Calculated properties

Calculations on RuIrCo2 (C2/m) (+1.6% uniaxial strain along [010]) with r2SCAN yield a N(E) within ~0.2 eV of EF of 1.084 states/eV per atom, a mean magnitude of the group velocity on the Fermi surface of 3.840 10⁵ m/s, a degree of spin polarisation around EF of -22.60 % and a maximum site-projected spin moment of 2.056 μ_B.
With rev-vdW-DF2, we obtain for Ru2Ni2CuAl5 (P2/m) (uniaxially strained by +2.4% along [001], zero transverse strain) a N(E) within ~0.2 eV of EF of 0.354 states/eV per atom.
Calculations on AgAuCuBi (P3m1) with r2SCAN+D3(BJ) yield a N(E) within ~0.2 eV of EF of 0.347 states/eV per atom.
Calculations on ZrWN2 (R-3m) with PBEsol yield a N(E) within ~0.2 eV of EF of 0.460 states/eV per atom and a mean magnitude of the group velocity on the Fermi surface of 6.086 10⁵ m/s.
With PBEsol, we obtain for K2TiMoO6 (P4/mmm) (keeping the K2ZrMoO6 lattice) a N(E) within ~0.2 eV of EF of 0.101 states/eV per atom.
Calculations on IrO2 (P42/mnm) with SCAN yield a N(E) within ~0.2 eV of EF of 0.490 states/eV per atom.
With PBE, we obtain for AgCu2Al (F-43m) a N(E) within ~0.2 eV of EF of 0.272 states/eV per atom and a mean magnitude of the group velocity on the Fermi surface of 12.32 10⁵ m/s.
Calculations on AlB3N3P (Pmm2) with PBE+D2 yield a N(E) within ~0.2 eV of EF of 0.218 states/eV per atom.
Calculations on WTi2 (I4/mmm) ((001) in-plane biaxial strain of +1.5%) with optB88-vdW yield a N(E) within ~0.2 eV of EF of 1.741 states/eV per atom and a mean magnitude of the group velocity on the Fermi surface of 2.607 10⁵ m/s.
With PW91, we obtain for L10 PdFe a N(E) within ~0.2 eV of EF of 0.685 states/eV per atom, a mean magnitude of the group velocity on the Fermi surface of 4.659 10⁵ m/s, a degree of spin polarisation around EF of -61.47 % and a maximum site-projected spin moment of 2.923 μ_B. In experiments on PdFe (P4/mmm), the ordered moment is 3.01 μB (for Fe, extrapolated from room temperature to 0 K, by neutron diffraction).
With PBEsol, we obtain for Li2BiNbO6 (P4/m) a N(E) within ~0.2 eV of EF of 0.038 states/eV per atom.
Calculations on TiNbRu2 (P4/mmm) (keeping the TiMoRu2 lattice) with PBE yield a N(E) within ~0.2 eV of EF of 0.846 states/eV per atom and a mean magnitude of the group velocity on the Fermi surface of 3.921 10⁵ m/s.